Calculated properties

scandium niobate [P-4m2] by GW (G₀W₀@PBE) -> calculated lowest direct bandgap 3.293 eV [experiment: ScNbO4 (P2/c): optical gap 4.8 eV (from a fit with excitons, not a Tauc plot, at room temperature, by diffuse reflectance, on a powder)]
BaSnZr2O6 [Pmm2], -1.2% biaxial strain in the (010) plane by GGA-PBE -> calculated lowest direct bandgap 3.047 eV
Sr2SiCO6 [R32], on the lattice of Ca2SiCO6 by HSE06@PBE -> calculated lowest direct bandgap 5.777 eV
zirconium germanate [Cmmm] by HSE -> calculated lowest direct bandgap 3.082 eV
tetragonal silver niobate by HSE06@PBE -> calculated lowest direct bandgap 2.998 eV [experiment: AgNbO3 (Pbcm): band gap 2.8 eV (polycrystal, UV-vis absorption)]
In3Y3Sc2O12 [R3] by RPBE -> calculated lowest direct bandgap 3.268 eV
Rb2GeSe3 [C2/m], +1.5% biaxial strain in the (001) plane by GGA-PBEsol -> calculated lowest direct bandgap 1.560 eV
boron oxide [R-3c] by r²SCAN -> calculated lowest direct bandgap 5.799 eV
AlGa5N6 [P31m] by DFT-LDA -> calculated lowest direct bandgap 2.095 eV
CuSbS2O8 [Pm] by GGA-PBEsol (remark: doubtful: the gap is so narrow that the bands may be crossed or inverted) -> calculated lowest direct bandgap 0.327 eV
ZrHfSiO6 [P3m1], on the lattice of HfZrTiO6 by SCAN -> calculated lowest direct bandgap 2.900 eV
InGaPAs [P3m1], -1.2% biaxial strain in the (0001) plane by HSE -> calculated lowest direct bandgap 0.718 eV
GeZr2O6 [C2], +1.5% uniaxial strain along [001] by GGA-PBE -> calculated lowest direct bandgap 4.602 eV
ordered Sn0.5Si0.5O2 [Pmmm] by r²SCAN -> calculated lowest direct bandgap 2.587 eV
V2O5 [Pmmn], +2% uniaxial strain along [100] by HSE -> calculated lowest direct bandgap 3.291 eV [experiment: unstrained V2O5 (Pmmn): smallest direct gap 2.3 eV (powder, diffuse reflectance)]
HAlO2 [Pa-3] by HSE -> calculated lowest direct bandgap 7.311 eV
InScSe3 [P3m1] by SCAN -> calculated lowest direct bandgap 1.513 eV
ZrGeSi2O8 [P2/m], -1% biaxial strain in the (100) plane by PBE0@PBE -> calculated lowest direct bandgap 4.137 eV
CuSbCl4 [P2/m] by HSE -> calculated lowest direct bandgap 1.771 eV
Al4N3P [P-6m2] by r²SCAN -> calculated lowest direct bandgap 1.822 eV
rutile SnO2 [P42/mnm], +2% biaxial strain in the (001) plane by GW (G₀W₀@PBEsol) -> calculated lowest direct bandgap 2.163 eV [experiment: SnO2 (P42/mnm): band gap 3.6 eV (n-type)]
willemite-II Si3N4 [I-43d], at 4 GPa by GFN1-xTB (tight binding) -> calculated lowest direct bandgap 4.933 eV [experiment: Si3N4 (cubic spinel, Fd-3m) at ambient pressure: band gap 4.8 eV (powder, soft X-ray absorption and emission spectroscopy)]
GaAl2InS6 [Cm] by DFT-LDA -> calculated lowest direct bandgap 0.703 eV
HfCl4 [P2/c], +2% uniaxial strain along [100], other dimensions held by DFT-LDA -> calculated lowest direct bandgap 3.557 eV
ordered MoS1.5Se0.5 [P3m1], +3% biaxial strain in the (0001) plane by DFT-LDA -> calculated lowest direct bandgap 1.073 eV
GaAl4BN6 [Cm], at 6 GPa by HSE06@PBE -> calculated lowest direct bandgap 4.971 eV
tetragonal lead titanate [P4mm], +1.2% uniaxial strain along [001] by GW (G₀W₀@PBE) -> calculated lowest direct bandgap 4.500 eV
Zn4SSe2Te [P3m1] by GGA-PBE -> calculated lowest direct bandgap 0.291 eV
K8SeS3 [Pm-3m] by GGA-PBE -> calculated lowest direct bandgap 2.242 eV
AlYIn2N4 [I-4] by HSE -> calculated lowest direct bandgap 2.632 eV
ThCN [C2/m] by HSE -> calculated lowest direct bandgap 2.940 eV
rhombohedral TaBiBa2O6, -1.6% biaxial strain in the (0001) plane by GGA-PBE -> calculated lowest direct bandgap 2.561 eV [experiment: TaBiBa2O6 (R-3): band gap 3.2 eV (film, 40 nm, optical absorption)]